Calculated properties

Formula, Symmetry, Case, Theory, Remark, Result, observed
PbF2, Fm-3m, "+2.4% biaxial strain in the (001) plane, other dimensions held", HSE06@PBE, -, computed band gap 5.71 eV, "unstrained PbF2 (Fm-3m): band gap = 5.84 eV (298 K, reflectance)"
Mo2N, R-3m, -, DFT-PBEsol, -, density of states within about 0.2 eV of the Fermi level 0.561 states/eV per atom; mean Fermi velocity 4.150 10⁵ m/s, -
ordered Sn0.2Si0.8C, "Imm2, no. 44", +0.5% biaxial strain in the (001) plane, GFN1-xTB (tight binding), doubtful, mean electron effective mass 0.45 m_e, -
InBi, P63/mmc, -, WC, -, density of states within about 0.2 eV of the Fermi level 0.593 states/eV per atom; energy relative to the P4/nmm structure 76.75 meV/atom, -
WO2Cl, P4/mmm, +1.6% biaxial strain in the (001) plane, DFT (LDA), -, "mean Fermi velocity 6.540 10⁵ m/s; energy relative to the unstrained cell 14.66 meV/atom; mean in-plane stress, positive in tension 8.564 GPa", -
ordered Ta0.5Nb0.5Mo2P3, "Cm, no. 8", -1.5% biaxial strain in the (100) plane, DFT-PBEsol, -, volume 14.3 Å³/atom, -
Sr2Cr2Ti4O13, "C2/m, no. 12", -, PBE+U, -, net magnetic moment 0.00 μB/atom, -
B2 HfRu, Pm-3m, -, DFT (r2SCAN), -, volume 16.9 Å³/atom, volume = 16.90 Å³/atom (diffraction)
PbZrCSe, "R3m, no. 160", -, rev-vdW-DF2, doubtful, density of states within about 0.2 eV of the Fermi level 0.274 states/eV per atom, -
GeTaCSn, "P3m1, no. 156", -, PET-OMat-S (machine-learned potential), without LO-TO splitting, highest zone-center phonon frequency 638 cm-1, -
MnPdNiGe, "F-43m, no. 216", -, PET-OMat-S (machine-learned potential), -, formation energy -0.23 eV/atom, -
ordered In0.25Ga0.25Al0.5N, "Pm, no. 6", -, PET-OMAD-S+D3(BJ) (machine-learned potential), -, volume 11.7 Å³/atom, -
AlBNAs, "P-6m2, no. 187", on the lattice of AlBNP, PBE0, -, computed smallest direct gap 1.512 eV, -
ordered Mg0.5Hg0.5S, "R3m, no. 160", -1.2% biaxial strain in the (0001) plane, HSE06@PBE, -, computed band gap 1.75 eV, -
MnCrGa2, Fm-3m, -, DFT-PBE, -, net magnetic moment 1.11 μB/atom, -
CoPt2NiGe4, "Pm, no. 6", -, DFT (r2SCAN), -, density of states within about 0.2 eV of the Fermi level 0.354 states/eV per atom, -
NbCo2, "P6422, no. 181", at 4.5 GPa, DFT-PBE, -, volume 12.7 Å³/atom, NbCo2 (Fd-3m) at ambient pressure: volume = 12.95 Å³/atom (diffraction)
Ni3Sn2Sb2, C2/m, +2% biaxial strain in the (100) plane, DFT-PBE, -, computed band gap 0.00 eV, -
Pb4HgS5, "I-4m2, no. 119", -, DFT (LDA), -, volume 32.3 Å³/atom, -
vacancy-ordered double perovskite Rb2SnCl6, -, -, DFT-PBEsol, -, volume 28.4 Å³/atom, volume = 28.94 Å³/atom (diffraction)
ordered InP0.875As0.125, "R3, no. 146", -, DFT (r2SCAN), -, volume 23.9 Å³/atom, -
ordered Cd0.5Zn0.5O, "P3m1, no. 156", -0.75% biaxial strain in the (0001) plane, revPBE, -, volume 14.9 Å³/atom, -
WGeSi, "I4mm, no. 107", +2.25% biaxial strain in the (100) plane, vdW-DF2, -, density of states within about 0.2 eV of the Fermi level 0.237 states/eV per atom; mean Fermi velocity 4.626 10⁵ m/s, -
KLaTiO4, "I4mm, no. 107", -, SevenNet-l3i5 (machine-learned potential), -, lowest optical phonon at the zone centre (negative if imaginary) -55.43 cm⁻¹, -
Nb2Mo4IrPt, "Pm, no. 6", +1.6% uniaxial strain along [010], DFT (LDA), -, longest distance from Pt to its first shell of neighbours 2.839 Å; mean transverse strain -0.390 %, -
LuSiGeNbO8, "I-4m2, no. 119", -, SevenNet-l3i5 (machine-learned potential), -, volume 11.6 Å³/atom, -
ordered Hf0.5Ti0.5Se2, "Pc, no. 7", -, DFT-PBE, -, density 6.836 g/cm³; mean distance to the nearest neighbour 2.577 Å; lattice constant a 6.357 Å; lattice constant b 6.311 Å; lattice constant c 6.566 Å; β of the conventional cell 90.80 °, -
ZrWC, "Fmmm, no. 69", -, DFT (LDA), doubtful: it includes the strain energy of another functional's geometry, energy relative to the Ima2 order -17.48 meV/atom, -
HfMo2N3, "P-3m1, no. 164", -, PET-OMat-S (machine-learned potential), -, formation energy -0.74 eV/atom, -
Li2AgIn, "Fm-3m, no. 225", -, PET-OMAD-S (machine-learned potential), -, volume 16.3 Å³/atom, Li2AgIn (F-43m): volume = 17.74 Å³/atom (diffraction)
rutile VO2, P42/mnm, -, DFT-PBEsol, doubtful, density 4.804 g/cm³; mean distance to the nearest neighbour 1.897 Å; lattice constant a 4.571 Å; lattice constant c 2.744 Å; mean distance from the V site to its 6 nearest neighbours 1.905 Å, "density = 4.65 g/cm³ (C4 (rutile type)), a = 4.54 Å (rutile, X-ray diffraction)"
ordered Ba0.5Ca0.5HfO3, "Pmm2, no. 25", -, MACE-MPA-0 (machine-learned potential), -, lowest optical phonon at the zone centre (negative if imaginary) 71.62 cm⁻¹, -